Simulation summary

Ba2CaOsO6 (space group Fm-3m), +0.75% biaxial strain in the (111) plane by revPBE -> magnetic moment 0.20 μ_B/atom
C2SiTi (space group P63mc, #186) by PBE -> theoretical VBM–CBM gap 0.97 eV
AlGa2In2Sb5 (space group C2221, #20) by PET-OMAD-S (machine-learned potential) -> isotropic aggregate VP 3.731 km s⁻¹, shear sound speed (polycrystalline) 2.075 km s⁻¹, Debye temperature from elastic constants 219.0 K
MoNbTaW5 (space group R3m, #160) by optB86b-vdW (remark: doubtful) -> density of electronic states g(E) within roughly 0.2 eV on either side of the Fermi level 0.387 states/eV per atom
TiVO4 (space group Cmmm), -2.4% biaxial strain in the (100) plane by LDA -> magnetic moment 0.15 μ_B/atom
C2Li4N3P (space group Amm2, #38), uniaxial strain ε = +2.4% along [001] by HSE06@PBE -> theoretical VBM–CBM gap 3.08 eV
FeNbO6Pb2 (space group P4/mmm, #123) by PBEsol -> magnetic moment 0.38 μ_B/atom
Pb7S4Se3 (space group R-3m, #166), uniaxial strain ε = -2% along [11-20] by SevenNet-0 (machine-learned potential) -> energy relative to the unstrained structure 1.475 meV atom⁻¹, uniaxial stress (tension positive) -0.830 GPa
Fe (space group Fm-3m, #225) by PBE (remark: doubtful) -> V/N 10.3 Å^3/atom; vs experiment: Fe (Im-3m): volume = 11.76 Å³/atom (298 K, diffraction)
O5SbTa (space group Pmmm, #47) by PBEsol -> V/N 13.7 Å^3/atom
AlInO3 (space group R-3c, #167) by r2SCAN -> theoretical VBM–CBM gap 2.78 eV
ordered Sn0.5Ge0.5O2 (space group P-421m, #113) by HSE06 -> theoretical Eg^dir 2.832 eV